Compound; Space group; Case; Theory; Remark; Result; expt.
CrAl12 intermetallic; -; (001)-oriented slab, ~8 Å thick; HSE06; doubtful; work function 4.05 eV; -
Al4SeS3Cl4; P3m1; -; HSE06+D3; -; bulk modulus 22 GPa; -
Ti4SnSiN2; P-6m2; -; r2SCAN+SOC; -; density of states within about 0.4 eV of the Fermi level 0.548 states/eV per atom; -
hcp calcium; No. 194; (0001) slab, 16.0 Å slab; PBEsol; -; work function 3.08 eV; Ca (Fm-3m): work function = 2.87 eV
CrZrTaC3 (chromium zirconium tantalum carbide); No. 44; N_C (site 1 of 3), substitution level 1/15; PBEsol; -; "lattice constant a 3.141 Å; lattice constant b 4.449 Å; lattice constant c 9.288 Å; mean distance from the doped site to its 6 nearest neighbours 2.243 Å; change in volume per atom 0.017 %"; -
Sc2Ni6Si; C2/m; (100) surface, 8.3 Å film; HSE06; -; work function 3.83 eV; -
ZrRh8Sb2; Immm; (001) surface, 18.2 Å film; r2SCAN+SOC; -; calculated band gap 0.00 eV; -
Hf6MoAl intermetallic; No. 139; -; r2SCAN; -; density of states within about 0.2 eV of the Fermi level 0.762 states/eV per atom; -
SrP2; P21/c; -; vdW-DF3-opt2; doubtful: it includes the strain energy of another functional's geometry; energy of formation -0.86 eV/atom; -
Sc2Cu3Ga intermetallic; No. 166; -; optB88-vdW; -; density of states within about 0.4 eV of the Fermi level 0.866 states/eV per atom; -
AuSn2 intermetallic; No. 15; (001) slab, 10.7 Å slab; vdW-DF2; doubtful: it includes the strain energy of another functional's geometry; surface energy 0.19 J/m2; -
SrMgLaIn; P4mm; (110) surface, 5.6 Å film; r2SCAN; -; surface energy 0.69 J/m2; -